{"compound": "Sr3Pd2As3", "space_group": "Cmcm, no. 63", "method": "r2SCAN", "atomic volume [Å3/atom]": 24.7}
{"compound": "SrSi2", "space_group": "P-3m1", "method": "r2SCAN", "atomic volume [Å3/atom]": 23.4, "lab value": "SrSi2 (P4132): volume = 23.26 Å³/atom (diffraction)"}
{"compound": "Hf2InP", "space_group": "P63/mmc, no. 194", "method": "r2SCAN+rVV10", "atomic volume [Å3/atom]": 20.3}
{"compound": "Ga", "space_group": "Fm-3m, no. 225", "method": "r2SCAN+rVV10", "atomic volume [Å3/atom]": 17.6, "lab value": "Ga (Cmcm): volume = 18.63 Å³/atom (220 K, diffraction)"}
{"compound": "MgGaAlS4", "space_group": "Pnma, no. 62", "method": "r2SCAN", "atomic volume [Å3/atom]": 19.3}
{"compound": "Hf3TaC4", "space_group": "R-3m, no. 166", "method": "r2SCAN", "atomic volume [Å3/atom]": 12.1}
{"compound": "SbS", "space_group": "P-3m1", "method": "vdW-DF-cx", "atomic volume [Å3/atom]": 24.9}
{"compound": "K2ZnSe2", "space_group": "Ibam, no. 72", "method": "r2SCAN+rVV10", "atomic volume [Å3/atom]": 28.7}